First-principles data

- Mg2CdC3N6 [C2/m]: PBEsol bulk modulus 101 GPa
- GaAl2As2Sb [I-4m2]: PBEsol bulk modulus 64 GPa
- LuScV2O8 [I-4]: HSE06 bulk modulus 166 GPa
- RuIrAu2 [I-4m2]: PBEsol bulk modulus 260 GPa
- V4FeNi [P4/mmm]: PBEsol bulk modulus 214 GPa
- LaSrPdAg [Amm2]: SevenNet-l3i5 (machine-learned potential) bulk modulus 37 GPa
- L21 TaNi2Al: PBEsol bulk modulus 210 GPa
- Pb5GeSe6 [C2/m]: PBEsol bulk modulus 54 GPa
- In2Ga3AlP2As4 [P1]: PBEsol bulk modulus 68 GPa
- GdFClI [R3m]: r2SCAN+D3(BJ) bulk modulus 31 GPa
- ordered Hf0.75Zr1.25S [Cm]: PBEsol bulk modulus 134 GPa
- CuTl2PSe2 [I-4m2]: PBEsol bulk modulus 56 GPa
- ZrSc3Ag4Ga4 [C2/m]: PBEsol bulk modulus 100 GPa
- ScHfP2 [I4_1/amd]: PBEsol bulk modulus 130 GPa
- Mg3Hg4S5Se2 [R3m]: PET-OMAD-S (machine-learned potential) bulk modulus 54 GPa
- scandium vanadate (ScVO4) [P2/c]: PBEsol bulk modulus 165 GPa [expt.: ScVO4 (zircon, I41/amd): bulk modulus = 178 GPa (300 K, high-pressure powder XRD)]
- LuSc2InN [P4/mmm]: PBEsol bulk modulus 111 GPa
- TiNb3S8 [C2/m]: rVV10 bulk modulus 47 GPa
- Li2H6S3O [Cm]: rVV10 bulk modulus 13 GPa
- ScNi4Ag [F-43m]: r2SCAN bulk modulus 168 GPa
- Bi2STeI2 [P3m1]: rVV10 bulk modulus 24 GPa
- Ta2Ir [I4/mcm]: PBEsol bulk modulus 259 GPa
- Mg2NiO3 [Immm]: rigid-ion Morse (force field) bulk modulus 176 GPa
- In4BAs3Sb2 [Cm]: PBEsol bulk modulus 57 GPa